Simulation summary

GGA-PBEsol run on Ti4GePN2 in P-6m2 finished: enthalpy of formation = -1.5 eV/atom
PBEsol+SOC run on orthorhombic VMnIrNi in Pmmm, +2% [100] uniaxial strain, lateral dimensions fixed (remark: doubtful) finished: mean density of states in a window of roughly ±0.2 eV centred on EF = 0.997 states/eV per atom, highest spin moment of any atom = 2.621 μ_B, magnitude of the largest atomic orbital magnetic moment = 0.034 μ_B
RPA@r2SCAN run on CsIrSe2 in P-3m1 finished: enthalpy of formation = -0.7 eV/atom
PET-MAD-S 1.6 (machine-learned potential) run on triclinic In₂SnS₅ in P1 finished: enthalpy of formation = -0.6 eV/atom
SevenNet-l3i5 (machine-learned potential) run on tetragonal Pd₅In₇ in I4mm finished: frequency of the lowest Γ-point optical mode (negative values denote imaginary frequencies) = 40.07 1/cm
v2-sregTM run on Ga2TeS in P63mc finished: hole eff. mass (directional harmonic avg.) = 0.290 m_0
r²SCAN run on orthorhombic NaNbS₃ in Amm2 finished: electron band mass = 0.47 m_0
WC run on BaSr2Mg in P4mm (remark: doubtful: it includes the strain energy of another functional's geometry) finished: enthalpy of formation = 0.0 eV/atom
GW (G0W0 from HSE06) run on rhombohedral In₃GaAlN₅ in R3m, (101̄0) biaxial strain, ε = +3% finished: calculated minimum direct band gap = 0.859 eV
r²SCAN run on trigonal TaSi₂C₃ in P3m1, uniaxially strained by +2% along [0001] finished: mean lateral strain ε_lat = -0.328 %
r2SCAN+D3(BJ)-ATM run on monoclinic K₂HfCl₂I₄ in C2/m (remark: without LO-TO splitting) finished: maximum zone-center phonon frequency (no LO-TO splitting) = 298 1/cm
DFT-LDA run on Ag3CuIn2 in Pm, +0.75% shear strain between [001] and [010] finished: mean density of states in a window of roughly ±0.2 eV centred on EF = 0.257 states/eV per atom, energy relative to the unstrained structure = 0.151 meV per atom, shear stress = 0.306 GPa
LDA+U run on tetragonal Mg₂ZnCdS₄ in I4̄ finished: orientationally averaged electronic relative permittivity εr,∞ = 5.061, mean long-wavelength refractive index = 2.250, optical birefringence (extraordinary minus ordinary) = 0.012
PET-OMAD-S (machine-learned potential) run on rhombohedral Pb₃HgSTe₃ in R3m (remark: without LO-TO splitting) finished: maximum zone-center phonon frequency (no LO-TO splitting) = 175 1/cm
r²SCAN run on monoclinic KNaZnO₂ in C2/c finished: volume = 15 Å3/atom; vs experiment: KNaZnO2 (P21/c): volume 15.13 Å³/atom (diffraction)
HSE run on rhombohedral KLi₂As in R3̄m finished: calculated band-gap energy = 1.1 eV